C6H11I3N2O (#14) by PET-OMat-S (machine-learned potential) => cell volume per atom 15.9 Å3/atom; vs measured: volume = 13.64 Å³/atom (150 K, diffraction)
CsHg (#2) by HSE06 => cell volume per atom 52.8 Å3/atom
C5H8BrIN2OSe (P-1) by rVV10 => cell volume per atom 13.2 Å3/atom
ordered Ca2Sn0.75Ge0.25P2 (#1) by PBEsol => cell volume per atom 24.9 Å3/atom
SeSn3Te2 (#139), +1% [001] uniaxial strain by r²SCAN => cell volume per atom 30.9 Å3/atom
Ag3SSe3Ta (#160), +2% equibiaxial strain in (11-20) by PET-OMat-S (machine-learned potential) => cell volume per atom 30.9 Å3/atom
Cu4Sb4Se3STe4 (Pm), -3% biaxial strain in the (001) plane by r2SCAN+D3(BJ) => cell volume per atom 24.2 Å3/atom
ordered Ge0.5Sn0.5S1.25Se0.75 (#156), pressurized to 2 GPa by SCAN+rVV10 => cell volume per atom 21.5 Å3/atom
Al3CuSc2 (#156) by PET-OMAD-S (machine-learned potential) => cell volume per atom 17.4 Å3/atom
Al2Fe9Pt (#164) by MACE-MPA-0 (machine-learned potential) => cell volume per atom 12.3 Å3/atom
AgNa2O2Tl (#139) by LDA => cell volume per atom 15.8 Å3/atom
CHf3N3Nb (#38), -1% equibiaxial strain in (001) by HSE06 => cell volume per atom 11.4 Å3/atom
RhLiZnGa (Pm) by MACE-MPA-0 (machine-learned potential) => cell volume per atom 14.2 Å3/atom
AsBiGaLa (#20) by PET-MAD-S 1.6 (machine-learned potential) => cell volume per atom 26.7 Å3/atom
Cu3Se2 (R32) by r²SCAN => cell volume per atom 16.8 Å3/atom; vs measured: Cu3Se2 (P-421m): volume = 17.54 Å³/atom (diffraction)
NaCl-type AsIn by r²SCAN => cell volume per atom 22.9 Å3/atom; vs measured: AsIn (F-43m): volume = 27.79 Å³/atom (diffraction)
Cr10ReW (#2) by PET-OMat-S (machine-learned potential) => cell volume per atom 12.3 Å3/atom
BiCuO2 (#11) by PET-OMAD-S (machine-learned potential) => cell volume per atom 15.9 Å3/atom
ordered Ta1.5Nb0.5WAg (#25) by r²SCAN => cell volume per atom 17.3 Å3/atom
Cd3Ga4PtSr2 (#115) by PET-OMat-S (machine-learned potential) => cell volume per atom 23.7 Å3/atom
Rh7Ag (Fm-3m) by MACE-MPA-0 (machine-learned potential) => cell volume per atom 14.5 Å3/atom
Al4PtRu2 (#166) by vdW-DF3-opt1 => cell volume per atom 14.9 Å3/atom
CuAl2-type AgIn2, -1.5% [001] uniaxial strain by PET-MAD-S 1.6 (machine-learned potential) => cell volume per atom 22.4 Å3/atom; vs measured: unstrained AgIn2 (I4/mcm): volume = 22.17 Å³/atom (diffraction)
LiO2Yb (#141) by PBEsol => cell volume per atom 11.7 Å3/atom